Q: What does PBEsol give for the (10-10) surface of wurtzite ZnTe in P63mc (3.7 Å film)?
A: The electron affinity is 3.15 eV.
In experiments on ZnTe (zincblende, F-43m), the electron affinity is 3.53 eV (300 K).

Q: What does PBEsol give for Sr3CaZn2N4 in Amm2?
A: The mean atomic volume is 18.0 Å^3/atom.

Task: estimate the PBEsol result for a (100) slab of orthorhombic LaScO₃ in No. 62 (8.6 Å thick).
Answer: ionization potential (IP) 5.72 eV

Q: What does PBE give for a (100) slab of monoclinic VReSi₄ in No. 12 (7.7 Å thick)?
A: The work function Φ is 4.47 eV.

Task: estimate the PET-MAD-S 1.6 (machine-learned potential) result for orthorhombic ZnCd₃Te₂Se₂ in No. 42.
Answer: mean atomic volume 30.2 Å^3/atom

Task: estimate the HSE06@PBE result for a 2D sheet of rhombohedral In₂TeSe in No. 160 (3-layer) (remark: doubtful).
Answer: ionization potential (IP) 5.09 eV

Task: estimate the GW (G0W0@PBE) result for rhombohedral Al₃GaP₂As₂ in No. 160.
Answer: calculated E_g 1.96 eV

Task: estimate the PET-OMat-S (machine-learned potential) result for monoclinic ScAlN₂ in No. 8.
Answer: mean atomic volume 12.3 Å^3/atom

Q: What does PW91 give for ZrS in Pmmn (under +1% of biaxial strain in the (100) plane)?
A: The average DOS within approximately ±0.4 eV of the Fermi level is 0.614 states/eV per atom.

Q: What does PBEsol give for monoclinic InGaSc₂O₆ in No. 8?
A: The E_form is -2.66 eV per atom.

Q: What does revTPSS give for a (001) slab of orthorhombic ZnSn₂O₅ in No. 63 (5.1 Å thick) (remark: doubtful: it includes the strain energy of another functional's geometry)?
A: The surface formation energy is 1.86 J/m2.

Task: estimate the PBE0@PBE result for a neutral S-site vacancy (site 2 of 3) in trigonal Ga₄SeS₃ in No. 156 (32-atom supercell at -0.8% (0001) epitaxial strain).
Answer: calculated max. energy gap near E_F 1.541 eV and calculated electronic gap between occupied and empty levels 1.541 eV

Task: estimate the MACE-MPA-0+D3(BJ) (machine-learned potential) result for a neutral native Se interstitial in orthorhombic SiSe₂ in No. 72 (Se-rich chemical potentials, 36 atoms per supercell, biaxial ε_∥ = +1.5% in (100)).
Answer: E_f 0.55 eV

Task: estimate the r2SCAN result for a Ni-for-Zn substitution (14-fold site) in rhombohedral Y₂Zn₁₇ in No. 166 (5.88% Ni substitution).
Answer: average DOS within approximately ±0.4 eV of the Fermi level 0.340 states/eV per atom

Task: estimate the PBE result for a neutral native Rh interstitial in cubic Rh in No. 225 (periodic cell with 27 atoms).
Answer: displacement d_max of the most displaced host atom 0.371 Å

Q: What does PBE give for Ta2VC3 in P-3m1?
A: The average DOS within approximately ±0.4 eV of the Fermi level is 0.424 states/eV per atom.

Q: What does PBEsol give for a (110)-oriented slab of InAs (~9 Å thick, outermost As replaced by N)?
A: The average nearest-neighbor distance is 2.289 Å, the thickness excluding van der Waals radii is 5.248 Å and the distance from a substituent to the closest unsubstituted atom of the slab is 2.115 Å.

Q: What does PBEsol give for Bi substituting for Te in Ge2STe in Pm (under -1% of biaxial strain in the (001) plane (on the ordered crystal's own axes), 1 in 8)?
A: The cell length a is 4.133 Å, the lattice parameter b is 3.924 Å, the unit-cell edge length c is 5.809 Å, the average bond length at the dopant site (6 nearest neighbors) is 2.903 Å and the relative change in mean atomic volume is 0.107 %.

Q: What does PBE give for a Lu-for-Y substitution in C15 YFe₂ (sublattice concentration 1/8)?
A: The cell length a is 7.245 Å, the average bond length at the dopant site (16 nearest neighbors) is 3.021 Å and the relative change in mean atomic volume is -0.697 %.

Task: estimate the EAM (force field) result for a (111) slab of fcc Au (9.4 Å thick).
Answer: surface formation energy 0.79 J/m2
As measured, Au (fcc, Fm-3m) has a mean surface energy of 1.4 J/m².

Q: What does PET-MAD-S 1.6 (machine-learned potential) give for a neutral Te-site vacancy (site 3 of 4) in monoclinic Cd₅SeTe₄ in No. 8 (vs. pure elements, 30 atoms/cell)?
A: The E_f is 2.93 eV.

Task: estimate the SevenNet-0 (machine-learned potential) result for tetragonal AuTl₂ in No. 140.
Answer: mean atomic volume 26.8 Å^3/atom
In experiments on it, the volume is 24.60 Å³/atom (diffraction).

Q: What does PBEsol give for a (110) slab of cubic HgTe in No. 216 (11.8 Å thick)?
A: The electron affinity is 4.64 eV.
As measured, HgTe (F-43m) has an electron affinity of 5.5 eV.

Q: What does r2SCAN give for orthorhombic WCr₂Si₆ in No. 21 (remark: doubtful: it includes the strain energy of another functional's geometry)?
A: The E_form is -0.22 eV per atom.